Simulation summary

When β-Co is calculated with CHGNet 0.3.0 (machine-learned potential), the volume is 11 Å^3/atom. When Co (Fm-3m) is measured, the volume is 11.13 Å³/atom (diffraction).
When the (11-20) surface of Sc3InN4 (R-3m) (6.4 Å film) is calculated with PBE, the electron affinity χ is 3.0 eV.
When AlMnO3 (P-1, No. 2) is calculated with HSEsol, the calculated maximum bandgap in the neighbourhood of the Fermi energy is 3.353 eV, the calculated energy separation between the highest filled and lowest empty states is 3.353 eV and the maximum spin magnetic moment on a single atom is 3.246 Bohr magnetons.
When a neutral Sn-site vacancy (V_Sn) in Au4KSn2 (I4/mcm, No. 140) (28 atoms/cell) is calculated with r2SCAN+rVV10, the electronic density of states near the Fermi level (within about 0.4 eV) is 0.322 states/eV per atom.
We ran SevenNet-l3i5 (machine-learned potential) on a neutral Si-site vacancy (V_Si) in β-N4Si3 (Si-rich environment, 28 atoms per supercell) and found that its formation energy is 10.9 eV.
When a neutral S vacancy in SnPtSSe3 (P3m1) (24-atom cell) is calculated with PBE+D3(BJ), the mean radial shift ⟨Δr⟩ of the defect's first neighbours (negative if inward) is -0.008 Å and the maximum displacement of a host atom from its unrelaxed position is 0.718 Å.
We ran PBE on a CuPt-ordered GaAs0.5Sb0.5(11-20) slab (slab thickness = 4.2 Å) and found that its calculated minimum vertical band gap is 1.475 eV. As measured, bulk GaAs0.5Sb0.5 (alloy, F-43m) has a band gap of 0.81 eV.
When the (11-20) surface of WP (P-6m2) (9.6 Å film) is calculated with PBEsol, the vacuum work function is 4.8 eV.
When a B substitutional on C (B_C) (next to 2 Ta and 4 W) in C4TaW3 (Pmm2, No. 25) (1 of 16 replaced) is calculated with PBEsol, the ΔE_sub is 1.1 eV.
When a rutile O2V(001) slab (slab thickness = 8.2 Å) is calculated with revPBE (remark: doubtful: it includes the strain energy of another functional's geometry), the surface formation energy is 0.7 J/m^2.
We ran PBE on a two-dimensional crystal of HfS3 and found that its electron affinity χ is 4.8 eV.
When P substituting for Se in a sheet of Al2TeSe (1 in 9) is calculated with PBEsol (remark: doubtful), the E_vac − E_VBM is 5.2 eV.